Calculated properties

GFN1-xTB (tight binding) predicts that Al6P5As [P3m1] (+2% biaxial strain in the (0001) plane) has an elastic strain energy of 7.172 meV/atom and an avg. in-plane stress (+ = tension) of 2.599 GPa.
GGA-PBEsol gives wurtzite GaSb (under uniaxial strain of -1.2% in the [11-20] direction) a mean atomic volume of 28.3 Å3/atom.
MACE-MPA-0 (machine-learned potential) gives orthorhombic TiTaAl4 [Imma] (remark: without LO-TO splitting) an ω_max(Γ) of 341 cm-1.
PET-OMat-S+D3(BJ) (machine-learned potential) predicts that NbRuSb half-Heusler has a Hill-averaged shear modulus G_H of 66.83 GPa, an E_VRH of 179.3 GPa, an elastic stiffness constant C11 of 280.4 GPa, an elastic stiffness constant C12 of 142.5 GPa, an elastic stiffness constant C44 of 65.45 GPa and a Poisson's ratio (Voigt–Reuss–Hill average) of 0.341.
r2SCAN+rVV10 gives MgZnNBr [R3m] (at 1.5 GPa) a m_h* (harmonic average over directions) of 0.678 m₀.
GFN1-xTB (tight binding) predicts that trigonal Ga5AlAs6 [P3m1] (-1.2% (0001) biaxial strain) has an elastic strain energy of 1.917 meV/atom and an avg. in-plane stress (+ = tension) of -1.247 GPa.
GGA-PBEsol gives NbZr3O8 [P-4m2] (at 4.5 GPa) (remark: doubtful) a DOS within ~0.4 eV of E_F of 0.254 states/eV per atom.
r²SCAN predicts that tetragonal Sc2V2NiCu [P4/mmm] has a DOS within ~0.2 eV of E_F of 0.854 states/eV per atom.
LDA gives alpha-Ti [P63/mmc] (+1.5% uniaxial strain along [1-100]) a lowest zone-centre optic mode frequency (negative when imaginary) of 106.8 cm-1.
PBE+rVV10L predicts that tetragonal KLaHf2O6 [P4/mmm] has a mean atomic volume of 13.9 Å3/atom.
GGA-PBEsol predicts that InGa2AlP4 [Cm] has an E_f of -0.37 eV atom⁻¹.
PET-OMat-S (machine-learned potential) predicts that GdB3C3 [R3m] (remark: without LO-TO splitting) has an ω_max(Γ) of 1074 cm-1.
r2SCAN+SOC gives monoclinic Pd2AuAg [C2/m] (under 10 GPa pressure) a total DOS at the Fermi energy of 0.502 states/eV per atom and a mean Fermi speed of 5.622 10⁵ m/s.
LDA predicts that monoclinic PdPt3Ge2Si2 [Pm] has a DOS within ~0.2 eV of E_F of 0.265 states/eV per atom.
rigid-ion Morse (force field) gives cubic perovskite NdAlO3 a mean atomic volume of 11.0 Å3/atom. As measured, NdAlO3 (R-3c) has a volume of 10.69 Å³/atom (diffraction).
GGA-PBE gives Ba2GaFeO4F2 [I4/mmm] a mean atomic volume of 13.7 Å3/atom.